Q: What does DD-RSH-CAM give for trigonal AsBaHMg (#156) (on the lattice of BaMgSbH)?
A: The computed smallest direct gap is 2.224 eV.

Q: What does GGA-PBEsol give for cubic IrNbTaV (#216) (remark: doubtful)?
A: The mean Fermi velocity ⟨vF⟩ is 2.712 10⁵ m/s.

Task: estimate the PET-MAD-S 1.6 (machine-learned potential) result for rhombohedral BaCuPdSi (#160).
Answer: cell volume per atom 22.2 Å³/atom

Task: estimate the PET-OMat-S (machine-learned potential) result for cubic MgRh2 (#227).
Answer: isotropic shear modulus μ (Hill approximation) 64.27 GPa, VRH Young's modulus 169.5 GPa, c11 213.6 GPa, c12 127.3 GPa, c44 83.93 GPa and ν_VRH 0.319

Q: What does BEEF-vdW give for trigonal HfSe6TiZr (#149)?
A: The cell volume per atom is 26.6 Å³/atom.

Task: estimate the r²SCAN result for rhombohedral Co2Ge2Ni (#160) (-0.8% uniaxial strain along [11-20]).
Answer: lattice parameter a 3.886 Å, c-axis lattice parameter 13.56 Å, crystal density 9.099 g cm⁻³, average nearest-neighbor distance 2.345 Å, shortest bond length from Ni to its first coordination sphere 2.349 Å and largest Ni–ligand distance in the first coordination shell 3.006 Å

Q: What does HSE12s give for tetragonal AgBa2Sr (#123)?
A: The density of electronic states g(E) within roughly 0.2 eV on either side of the Fermi level is 1.061 states/eV per atom and the mean Fermi velocity ⟨vF⟩ is 2.230 10⁵ m/s.

Task: estimate the GGA-PBEsol result for monoclinic Au4Ta (#12).
Answer: computed bandgap energy 0.00 eV

Task: estimate the PET-OMat-S+D3(BJ) (machine-learned potential) result for rhombohedral BrH3S (#160) (-1.5% uniaxial strain along [1-100]).
Answer: lowest zone-center optical phonon frequency (negative if imaginary) 117.3 1/cm

Task: estimate the r²SCAN result for rhombohedral CdHfN2 (#166) (remark: doubtful: two programs disagree under PBEsol).
Answer: low-frequency dielectric constant 65.1

Task: estimate the GGA-PBEsol result for rhombohedral Ca3S8SnSr3 (#166).
Answer: E_form -1.84 eV/atom

Task: estimate the HISS result for triclinic Ag2GeS3SeSr (#1).
Answer: computed bandgap energy 1.73 eV

Task: estimate the r²SCAN result for tetragonal O4SiZn2 (#121) (remark: without LO-TO splitting).
Answer: highest-frequency Γ mode without LO–TO splitting 912 1/cm

Measurements on GeMg2O4 (spinel, Fd-3m) find an optical gap of 5.1 eV (film, spectroscopic ellipsometry).
Task: estimate the optB88-vdW result for gamma-GeMg2O4 (at 9 GPa).
Answer: computed smallest direct gap 3.489 eV

Q: What does r²SCAN give for orthorhombic La2SSe2 (#71)?
A: The effective mass of electrons is 0.70 m₀.

Q: What does HISS give for Ni9GaGe2 (P-3m1) (remark: doubtful)?
A: The Ni3Ge–Ni3Ga mixing energy (Pm-3m endmembers as reference) is -73.13 meV per atom.

Q: What does HSE give for cubic IrTa7 (#200) (remark: doubtful: it includes the strain energy of another functional's geometry)?
A: The E_form is -0.31 eV/atom.

Task: estimate the MACE-MPA-0 (machine-learned potential) result for Ge2N2O (Cmc21) (+3% uniaxial strain along [010]).
Answer: elastic strain energy 4.213 meV per atom and uniaxial stress (tension positive) 3.254 GPa

Q: What does HSE give for orthorhombic MgO3V (#63) (+1.6% biaxial strain in the (100) plane)?
A: The lattice parameter a is 5.219 Å, the unit-cell parameter b is 10.24 Å, the c-axis lattice parameter is 5.300 Å, the crystal density is 2.890 g cm⁻³, the average nearest-neighbor distance is 1.831 Å and the shortest bond length from V to its first coordination sphere is 1.639 Å.

Task: estimate the GGA-PBEsol result for cubic Ba2O6PdZr (#225).
Answer: bulk modulus K 167 GPa

Measurements on BI3 (P63/m) find a volume of 38.96 Å³/atom (diffraction).
Task: estimate the HSE06+D3 result for hexagonal BI3 (#176).
Answer: cell volume per atom 43.8 Å³/atom

Experimentally, MoNi3 (Pmmn) has a volume of 11.90 Å³/atom (diffraction).
Q: What does HISS give for γ-MoNi3?
A: The cell volume per atom is 11.3 Å³/atom.

Q: What does GGA-PBEsol give for cubic C3PZr4 (#221)?
A: The longitudinal wave velocity of the polycrystalline aggregate is 7.856 km/s, the aggregate shear-wave velocity VS is 4.716 km/s and the elastic Debye temperature θD is 642.7 K.

Q: What does MACE-MPA-0 (machine-learned potential) give for tetragonal Al2CO (#115)?
A: The cell volume per atom is 11.3 Å³/atom.